Calculated properties

At the Boltzmann transport at a constant relaxation time (r²SCAN's bands fitted to HSE06's, with spin-orbit coupling) level, CuSbS (space group Pnma) (temperature: 300, bands: hse06, doping: 19) shows a Seebeck coefficient at room temperature and a hole concentration of 10¹⁹ cm⁻³ in the constant relaxation time approximation of 217 μV/K, a hole conductivity effective mass at room temperature and a carrier concentration of 10¹⁹ cm⁻³ of 0.46 m₀, a p-type complexity factor N_v*K* at room temperature and p = 10¹⁹ cm⁻³ of 1.2, a maximum p-type power factor at room temperature (τ = 10 fs) of 4.1 μW/(cm K²), a best-axis power factor S²σ at optimal hole doping at room temperature for a relaxation time of 10 fs of 5.1 μW/(cm K²) and a thermoelectric power factor (PF) anisotropy ratio, best/worst axis, with hole doping optimised for the best axis (T = 300 K) of 1.5.

At the r²SCAN+DMFT at 600 K with a fixed double counting, paramagnetic, with an assumed rate for phonons level, SnFeMn (space group P3̄m1) shows a DMFT-calculated dc resistivity in the PM phase at 600 K of 200 μΩ-cm.

In experiments on Zn2MgSe3 (alloy, P63mc), the thermal conductivity is 2.287 W/(m K) (295 K, photopyroelectric calorimetry). At the Boltzmann equation in r²SCAN level, Zn₂MgSe₃ (space group Cc) shows a ratio of κ_L in the most conductive direction to that in the least conductive at room temperature (Boltzmann transport, r²SCAN) of 1.15, a lattice thermal conductivity along the least conductive direction at room temperature (BTE, r2SCAN) of 10.69 W/m-K, a mean relative phonon linewidth at room temperature (BTE, r2SCAN) of 0.86 % and a κ_l,avg (300 K, phonon BTE, r2SCAN) of 11.45 W/m-K.

At the DFT-r2SCAN level, Sc2SiSe (space group I41/amd) shows a net magnetic moment μ of 0.0 μ_B/atom.

At the r²SCAN+U level, Ni₁₁Zn₂O₁₃ (space group Immm) (remark: without scattering by spins) shows an orientation-averaged κ_ph at room temperature with all elements monoisotopic (Boltzmann transport, r2SCAN with a Hubbard U correction) of 23.93 W/m-K.

According to DFT-r2SCAN, a BeCd₃Te₄(110) slab (space group P4̄3m) has a γ_surf of 0.3 J m-2.

According to DFT-r2SCAN, ordered GaSe₀.₇₅S₀.₂₅ (space group P6₃mc) has an ε_inf of 6.54.

According to DFT-r2SCAN, the (100) surface of BaPdSn3 (space group I4mm) has a γ_surf of 0.6 J m-2.

According to DFT-r2SCAN, the (21-31) surface of Ce6ScO12 (space group R-3) has a work function of 3.4 eV.

According to r²SCAN+rVV10, Ti₄La₃O₁₂ (space group Amm2) has a volume per atom of 12 Å³ per atom.

According to r²SCAN+rVV10, SnSeS (space group P21/c) has a computed minimum vertical gap between the valence and conduction bands of 1.83 eV.

At the r²SCAN's bands fitted to HSE06's (with spin-orbit coupling) level, ZrPbO₄ (space group P2/c) (temperature: 300, bands: hse06, doping: 18) shows a HSE06+SOC band gap of the bands used (negative for band overlap) of 3.29 eV.

According to DFT-HSE06, TaAgK₂Te₄ (space group Fddd) has a computed VBM–CBM gap of 2.0 eV.

At the r²SCAN+U level, a SnMnCaO₄(001) slab (space group Pmc2₁) (remark: may be polar) shows a γ_surf of 1.2 J m-2.

At the DFT-HSE06 level, Ba2PrSbO6 (space group R-3) (remark: 4f levels left out) shows a computed minimum vertical gap between the valence and conduction bands of 5.81 eV.

At the r²SCAN+rVV10 level, Sn₂Zn₃Mg₂ (space group R3m) shows a mass density of 5.64 g/cm^3, a signed distance to the hull of all other phases (positive above) of 183 meV atom⁻¹, an E_coh of 2.18 eV/atom and a density of states at the Fermi energy of 0.31 per eV per atom.

At the a fit to the RPA's screening (on r²SCAN's bands) level, SbSe₂ (space group C2/m) shows a range-separation parameter of 1.17 Å⁻¹.

At the r²SCAN+U+rVV10 level, ilmenite SnTiO₃ shows a net magnetic moment μ of 0.0 μ_B/atom.

According to DFT-r2SCAN, Zr₂SeS₂ (space group C2/m) has a bulk modulus of 79 GPa.

Experiment gives HfN (Fm-3m) a plasma energy of 7.3 eV (film, 295 K, Drude-Lorentz fit to published optical spectra). At the the bands' velocities (r²SCAN, with PBEsol's spin-orbit correction) level, rock-salt HfN (space group Fm-3m) shows an unscreened plasma frequency ω_p from the r²SCAN functional of 9.17 eV.

At the DFT-r2SCAN level, a ZnCo₂Gd₂(010) slab (space group Immm) shows a γ_surf of 1.2 J m-2.

According to Meep, on r²SCAN, Pt₆TaSc (space group P4/mmm) has a wire grid polarizer contrast ratio at 193 nm of 16.5 dB and a WGP transmission T (λ = 193 nm) of 29 %.

According to r²SCAN with the coupling to phonons, thiospinel Rh₂CuS₄ has an electronic heat capacity coefficient calculated with r2SCAN, after any correction for spin-orbit interaction of 19.78 mJ/(mol K²).

At the DFT-r2SCAN level, CrNaP₂S₆ (space group P2₁/c) shows an E_form of -0.7 eV/atom.

At the DFT-r2SCAN level, Ni₃N (space group P6₃22) shows a shear modulus of elasticity of 80 GPa and an elastic modulus of 213 GPa.

According to DFT-r2SCAN, the (11-1) surface of Y2O2(O2) (space group C2/m) has a valence band maximum below the vacuum level of 5.3 eV.

According to DFT-r2SCAN, CuScSi (space group Pnma) has a net magnetic moment μ of 0.0 μ_B/atom.

According to DFT-r2SCAN, the (101) surface of NiRhSn4 (space group P4/mmm) (no spin) has a γ_surf of 0.7 J m-2.

According to G₀W₀@r²SCAN, Ti₈O₁₃ (space group R3̄) (start: r²SCAN) has a lowest direct E_g^QP (G0W0 from r2SCAN) of 0.57 eV and an energy of the minimum direct gap above E_g in r²SCAN-based G₀W₀ of 0.08 eV.

According to DFT-r2SCAN, GaPtHo (space group Pnma) has a Fermi velocity of 5.15 10⁵ m/s.

According to DFT-r2SCAN, PbTb₂N (space group P6₃/mmc) (remark: 4f moments left out) has a net magnetic moment μ of 0.0 μ_B/atom.

At the phonons alone in r²SCAN, at 300 K level, Ti₃Sc₂Si₄ (space group P2₁/c) shows a r2SCAN electron mean free path at room temperature of 3.9 nm.